DFT results

Sr-Ru-Cu-Zn compound Sr₂RuCuZn₆ (C2/m, monoclinic) / HSE06 / volume per atom 21.3 Å³ per atom
CoPtGeSi (Pmc2₁, orthorhombic) / HSE06 / volume per atom 13.6 Å³ per atom
iridium indium oxide IrIn₆O₁₂ (R3̄, rhombohedral), uniaxial strain ∥ [0001]: +0.5% / MACE-MPA-0+D3(BJ) (machine-learned potential) / volume per atom 12.5 Å³ per atom
Ta-Co compound Ta₃Co₂ (I4/mmm, tetragonal) / EAM (force field) / volume per atom 15.2 Å³ per atom
mercury selenide (HgSe) (Pnma, orthorhombic) / r2SCAN+D3(BJ) / volume per atom 27.4 Å³ per atom [lab value: HgSe (F-43m): volume 28.15 Å³/atom (diffraction)]
sodium lithium silver carbide Na₂LiAg₃C₆ (R32, rhombohedral) / HSE06 / volume per atom 20.5 Å³ per atom
MgZn3O4 (Pm), -1.5% uniaxial strain along [001] / PBEsol / volume per atom 11.8 Å³ per atom
niobium mercury iodide NbHgI₄ (C2/m, monoclinic) / rev-vdW-DF2 / volume per atom 36.6 Å³ per atom
Se₃S (P1, triclinic) / rev-vdW-DF2 / volume per atom 27.4 Å³ per atom
Ag₆Ge₂O₇ (P2₁, monoclinic), uniaxial strain ∥ [001]: +1% / PET-OMAD-S (machine-learned potential) / volume per atom 14.3 Å³ per atom [lab value: unstrained Ag6Ge2O7 (P21): volume 14.50 Å³/atom (diffraction)]
Ti2Zr2O (P4/mmm), +0.8% biaxial strain in the (110) plane / PBEsol / volume per atom 16.3 Å³ per atom
Pb₃SeTe₂ (P3̄m1, trigonal) / BLYP / volume per atom 36.4 Å³ per atom
potassium gold selenide KAuSe₂ (P4/mbm, tetragonal) / LAK / volume per atom 28.6 Å³ per atom [lab value: volume 27.16 Å³/atom (diffraction)]
Ga₄P₃Bi (I4̄2m, tetragonal) / PET-OMAD-S (machine-learned potential) / volume per atom 22.4 Å³ per atom
niobium platinum sulfide NbPt₃S₈ (C2/m, monoclinic) / r2SCAN+rVV10 / volume per atom 19.5 Å³ per atom
Ir-Al compound IrAl₃ (P6₃/mmc, hexagonal) / HSE06 / volume per atom 15.2 Å³ per atom
BAl₄P₄As (I4̄, tetragonal) / MACE-MPA-0 (machine-learned potential) / volume per atom 19.2 Å³ per atom
scandium gallium telluride Sc₅GaTe₄ (I4/m, tetragonal) / PET-OMat-S (machine-learned potential) / volume per atom 25.0 Å³ per atom
A15 Zr3Au (Pm-3n), -3% biaxial strain in the (110) plane / PET-OMat-S (machine-learned potential) / volume per atom 20.4 Å³ per atom [lab value: unstrained Zr3Au (Pm-3n): volume 20.64 Å³/atom (diffraction)]
C₁₀H₄Cl₂N₂S (P1̄, triclinic) / PET-MAD-S 1.6+D3(BJ) (machine-learned potential) / volume per atom 12.7 Å³ per atom [lab value: volume 13.25 Å³/atom (299 K, diffraction)]
silver lithium titanium sulfide Ag₂Li₂TiS₄ (I4̄2m, tetragonal) / r2SCAN-L / volume per atom 21.1 Å³ per atom
orthorhombic Ni₄B₃, at a pressure of 9 GPa / PBEsol / volume per atom 7.9 Å³ per atom [lab value: Ni4B3 (Pnma) at ambient pressure: volume 8.36 Å³/atom (diffraction)]
ordered LaAs₀.₈Sb₀.₂ (I4/mmm, tetragonal), +1.5% isotropic strain within the (001) plane / SG4 / volume per atom 30.1 Å³ per atom
TiAlO3 (Pnma), -1.5% uniaxial strain along [010] / r²SCAN / volume per atom 8.9 Å³ per atom
In2Ga5As6Sb (R3m) / PET-OMat-S (machine-learned potential) / volume per atom 26.4 Å³ per atom
barium lead ruthenium germanide BaPbRuGe₂ (I4mm, tetragonal) / SevenNet-l3i5 (machine-learned potential) / volume per atom 24.7 Å³ per atom
tungsten molybdenum nitride W₅MoN₆ (P3m1, trigonal), -2% isotropic strain within the (0001) plane / MACE-MPA-0 (machine-learned potential) / volume per atom 11.7 Å³ per atom
ordered Cd₀.₅Hg₀.₅S₀.₂₅Se₀.₅Te₀.₂₅ (Amm2, orthorhombic) / PET-OMat-S (machine-learned potential) / volume per atom 30.9 Å³ per atom
cobalt nickel indium antimonide CoNiInSb (Pmma, orthorhombic), +3% isotropic strain within the (100) plane / LDA / volume per atom 16.5 Å³ per atom
ordered Sn₀.₂₅Ge₀.₅Si₀.₂₅Te₂ (P4̄, tetragonal) / PBEsol / volume per atom 33.3 Å³ per atom
AlSCl (R3m, rhombohedral), uniaxial strain ∥ [112̄0]: +0.8% / HSE06+D3 / volume per atom 24.0 Å³ per atom
Mo-Os compound MoOs₃ (Pmmn, orthorhombic) / HSE12s / volume per atom 14.0 Å³ per atom